When NaGaO2 (space group Pna21) is calculated with HSE06 hybrid DFT, the average volume per atom is 13 Å^3/atom. Experimentally, it has a volume of 13.12 Å³/atom (diffraction).
When CsP₂ (space group P2₁/m) is calculated with r2SCAN meta-GGA, the magnetic moment per atom is 0.0 Bohr magnetons per atom.
When pyrite-type OsS2 (space group Pa-3) is calculated with r2SCAN meta-GGA, the average volume per atom is 15 Å^3/atom. As measured, it has a volume of 14.79 Å³/atom (diffraction).
We ran r2SCAN meta-GGA on CaTl₂ (space group P6₃/mmc) (wavelength: 633, thickness: 10) and found that its C*_ab is 1, its integrated solar absorptance A_sol of an optically flat surface is 38 %, its visible light transmission (VLT) at 10 nm film thickness is 14 %, its hyperbolic bandwidth is 0.00 eV and its reflectance difference between polarizations at 633 nm is 6 points.
When ZrAs (space group Fm3̄m) is calculated with DFT (PBEsol), the ω_log is 13.2 meV, the clean-limit London penetration depth is 43 nm, the ξ_0 (clean limit) is 104 nm, the superconducting gap anisotropy on the Fermi surface is 71 %, the λ × mean-squared phonon energy is 192 meV² and the thermodynamic critical magnetic field at 0 K is 55 mT.
When BiNbO₄ (space group P2/c) is calculated with r2SCAN meta-GGA, the r2SCAN high-frequency relative permittivity is 6.25.
When Ta4GaC3 (space group R-3m) is calculated with r2SCAN meta-GGA, the magnetic moment per atom is 0.0 Bohr magnetons per atom.
We ran HSE06 hybrid DFT on chalcopyrite BeSiAs2 (space group I-42d) and found that its calculated minimum direct band gap is 1.65 eV, its density ρ is 4.11 g/cc and its formation energy with respect to competing phases is -111 meV per atom.
When LiRh₂P₂ (space group I4/mmm) is calculated with r2SCAN meta-GGA, the calculated band-gap energy is 0.0 eV.
When Na₈S₃ (space group R3̄m) is calculated with DFT (PBEsol), the magnetic moment per atom is 0.0 Bohr magnetons per atom.
When TlCuMgTe₂ (space group I4̄m2) is calculated with r2SCAN+rVV10, the formation energy is -0.5 eV per atom.
When Ca₂ZnH₆ (space group Fm3̄m) is calculated with DFT-LDA, the magnetic moment per atom is 0.0 Bohr magnetons per atom.
We ran r2SCAN+rVV10 on LaOBr₂ (space group C2/m) and found that its density ρ is 5.41 g/cc, its formation energy with respect to competing phases is 27 meV per atom and its cohesive energy is 4.98 eV per atom.
When CaNiBN (space group P4/nmm) is calculated with r2SCAN+rVV10, the calculated band-gap energy is 0.0 eV.
We ran r2SCAN, of the electrons alone, at long wavelengths on AcAgO₂ (space group R3̄m) and found that its linear birefringence is 0.047 and its index of refraction is 2.056.
We ran r2SCAN meta-GGA on YOsB₂ (space group Pnma) and found that its calculated band-gap energy is 0.0 eV. When it is measured, the band gap is 0 eV (B2LuRu type, a metal, no gap).
We ran r2SCAN, of the electrons alone, at long wavelengths on AlF₃ (space group I4₁32) and found that its linear birefringence is 0.000 and its index of refraction is 1.274. In the lab, AlF3 (R-3c) shows a refractive index of 1.38 (average index).
When PdBi₂ (space group Fm3̄m) is calculated with r2SCAN+rVV10, the formation energy is -0.2 eV per atom.
When HfTe₃ (space group C2/m) is calculated with r2SCAN meta-GGA, the current spin polarization P (majority minus minority) is 0.0 %.
When PdAs2 (space group Pnnm) is calculated with DFT (PBEsol), the isochoric thermal pressure coefficient γ_V at 300 K calculated with PBEsol is 3.21 MPa/K.
When gamma-TiH (space group P42/mmc) (element: Ti) is calculated with PET-MAD, harmonic (on a structure that the potential relaxed and DFT didn't), the lowest Γ-point optical phonon frequency from a machine-learned potential (negative if imaginary) is 240 cm-1, the ML-potential frequency of the top Gamma-point phonon excluding the LO shift is 1545 cm-1, the phonon ω_min over cell-doubling q (ML potential, < 0 if imaginary) is 143 cm-1, the MLIP minimum phonon frequency ω_min (negative if imaginary, otherwise 0) is 0 cm-1, the MLIP maximum phonon frequency is 1546 cm-1 and the average vibrational frequency calculated with a machine-learned force field is 785 cm-1.
We ran r2SCAN+U on LiCrF₄ (space group Cmmm) and found that its average volume per atom is 11 Å^3/atom.
When NaAl(TeO₃)F₂ (space group P2₁/c) (window: 700 1400) is calculated with r2SCAN meta-GGA, the phonon frequency ω of the strongest Raman-active mode with 700 < ω < 1400 cm⁻¹ is 832 cm-1, the absolute Raman efficiency of the dominant line in the 700–1400 cm⁻¹ window is 103.4 10⁻⁹ per cm and steradian, the Raman efficiency summed over all non-longitudinal modes between 700 and 1400 cm⁻¹ is 125.8 10⁻⁹ per cm and steradian, the area of the dominant Raman band in the 700–1400 cm⁻¹ window normalised to the whole-spectrum area is 37 % and the maximum phonon frequency ω_max at the Gamma point (no NAC) is 855 cm-1.
When CsLi₂Cl₃ (space group I4/mmm) is calculated with r2SCAN+rVV10, the density ρ is 2.98 g/cc, the formation energy with respect to competing phases is 4 meV per atom and the cohesive energy is 3.52 eV per atom.
We ran DFT (PBEsol) on GeNb3Se3 (space group P63/m) and found that its current spin polarization P (majority minus minority) is 0.0 % and its largest plasma frequency divided by the smallest is 1.74.
We ran r2SCAN+rVV10 on Ta₃Te₄ (space group P6₃/m) and found that its magnetic moment per atom is 0.0 Bohr magnetons per atom.
We ran r2SCAN meta-GGA on Sr2Pd2Zn (space group Immm) and found that its ħω_p (r²SCAN) is 4.68 eV, its r2SCAN square-wire resistivity ρ (w = 8 nm, T = 300 K) is 18.2 micro-ohm cm, its electron-phonon resistivity at 77 K in the Ziman approximation is 2.76 micro-ohm cm, its phonon-limited temperature coefficient of resistivity α (r2SCAN, 300 K) is 0.35 % per K, its Drude mean free time of electrons at 300 K from the r2SCAN functional is 16.5 fs and its maximum-to-minimum directional resistivity ratio from the r²SCAN functional is 1.98.
We ran r2SCAN, from the optical spectrum on Y5Ga3 (space group C2/m) and found that its ħω_p (Drude) is 1.54 eV.
We ran r2SCAN+rVV10, averaged at 300 K on PbY2I2 (space group P-3m1) and found that its average hole effective mass is 0.78 m₀.
When RbInW₂O₈ (space group P3̄m1) is calculated with HSE06 hybrid DFT, the calculated band-gap energy is 6.3 eV.
We ran r2SCAN+rVV10 on RbSnBi (space group P6₃mc) and found that its formation energy is -0.4 eV per atom.
When BaIn₄P₄ (space group P3̄m1) (temperature: 300) is calculated with Boltzmann equation in PET-MAD, on a structure that the potential relaxed and DFT didn't, the proportion of lattice thermal conductivity due to interband phonon tunnelling at 300 K (Boltzmann transport, machine-learned interatomic potential) is 1 %, the four-phonon scattering rate normalized to the total rate for heat-carrying phonons at 300 K (BTE with MLP force constants) is 10 % and the phonon mean free path at 50% cumulative lattice thermal conductivity at 300 K (BTE, machine-learning potential) is 85.9 nm.